Computed values

Calculations on CuPt-ordered In2AsSb [R3m] with PET-MAD-S 1.6 (machine-learned potential) yield a ΔHf of -0.28 eV per atom. Calculations on MgCdZn2O4 [C2, No. 5] (C2 order) with DFT-PBE (remark: doubtful: it relaxed to a cell whose proportions differ from the given one's by over 8%) yield a directional harmonic mean hole mass ⟨1/mh*⟩⁻¹ of 0.700 mₑ and a relative energy vs. Amm2 ordering of -13.18 meV/atom. With PBE0, we obtain for ordered W0.5Mo0.5Se2 [P-3m1, No. 164] (on the lattice of WMoS4) a calculated band gap of 1.42 eV. In the lab, W0.5Mo0.5Se2 (monolayer, P63/mmc) shows an optical gap of 1.65 eV (monolayer, 12 K, photoluminescence). Calculations on NiFe2 [Fm-3m, No. 225] with revPBE yield an electronic DOS in a window of about ±0.2 eV centered on the Fermi energy of 1.081 states/eV per atom, an average Fermi velocity of 2.705 10⁵ m/s, a spin polarization near the Fermi level of -72.71 % and a largest single-site spin moment (m_max) of 2.777 Bohr magnetons. With SevenNet-0 (machine-learned potential), we obtain for MnCuCoNi5 [Pmmm, No. 47] a V/N of 11.1 Å^3/atom. Calculations on B2 CoFe [Pm-3m, No. 221] with optB88-vdW yield a V/N of 11.4 Å^3/atom. Experimentally, it has a volume of 11.66 Å³/atom (diffraction). With DFT-PBE, we obtain for Nb4CN3 [Cmmm] an electronic DOS in a window of about ±0.2 eV centered on the Fermi energy of 0.412 states/eV per atom, a Hill shear modulus of 152.6 GPa, an isotropic Young's modulus in the Voigt–Reuss–Hill (VRH) scheme of 390.2 GPa, a Poisson's ratio νH in the Hill approximation of 0.279, a longitudinal acoustic velocity (polycrystalline average) of 7.851 km/s and a polycrystalline transverse sound velocity of 4.349 km/s. With DFT-PBEsol, we obtain for TiO2(B) [C2/m] (-3% biaxial strain in the (001) plane) a CBM effective mass of 1.70 mₑ. When unstrained TiO2 (anatase, I41/amd) is measured, the electron mass is 1 m_e (smallest effective mass, slightly oxygen-deficient). With PET-OMat-S (machine-learned potential), we obtain for GaBP2 [P3m1] (+1.6% biaxial strain in the (0001) plane, other dimensions held) a lowest zone-center optical phonon frequency (negative if imaginary) of 120.9 1/cm. With TASK, we obtain for ordered Na0.5Li0.5S [P3m1, No. 156] (+1.5% biaxial strain in the (0001) plane) a directional harmonic mean hole mass ⟨1/mh*⟩⁻¹ of 1.553 mₑ. With DFT-PBEsol, we obtain for EuAgBi [P63/mmc, No. 194] (+1% biaxial strain in the (0001) plane) (remark: doubtful) an electronic DOS in a window of about ±0.2 eV centered on the Fermi energy of 0.778 states/eV per atom and a spin polarization near the Fermi level of 86.05 %. With rev-vdW-DF2, we obtain for W2SSeTe2 [P3m1] (-3% biaxial strain in the (0001) plane) a calculated direct band gap of 1.235 eV. With SCAN, we obtain for GeS2 [Ibam, No. 72] (-2.4% biaxial strain in the (001) plane) a directional harmonic mean hole mass ⟨1/mh*⟩⁻¹ of 1.605 mₑ. With GW (G0W0 from PBE), we obtain for In2GaAlO6 [P-6m2, No. 187] (+1.6% uniaxial strain along [0001]) a calculated direct band gap of 3.274 eV. With DFT-r2SCAN, we obtain for ordered Ta0.25Nb0.75O2 [Cmmm, No. 65] (-1% uniaxial strain along [001]) a V/N of 11.8 Å^3/atom. With DFT (LDA), we obtain for CrPdOSe [Cm] (+2.25% shear strain between [010] and [100]) a total magnetic moment per atom of 0.00 Bohr magnetons per atom.